Simulation summary

formula & space group & case & method & result & measured \\
\hline
SnSc$_{2}$ZnN$_{4}$ & I$\bar{4}$ & - & MACE-MPA-0 (machine-learned potential) & lowest optical phonon at the zone centre (negative if imaginary) 132.7 cm⁻¹ & - \\
α-GeTe & R3m & at a pressure of 0.5 GPa & r2SCAN meta-GGA & lattice constant a 4.177 Å; lattice constant c 10.93 Å; density 6.041 g/cm³; mean distance to the nearest neighbour 2.812 Å; shortest distance from Te to its first shell of neighbours 2.812 Å; longest distance from Te to its first shell of neighbours 3.262 Å & GeTe (R3m) at ambient pressure: a = 4.173, c = 10.691 Å (300 K, diffraction), density = 6.14 g/cm³ \\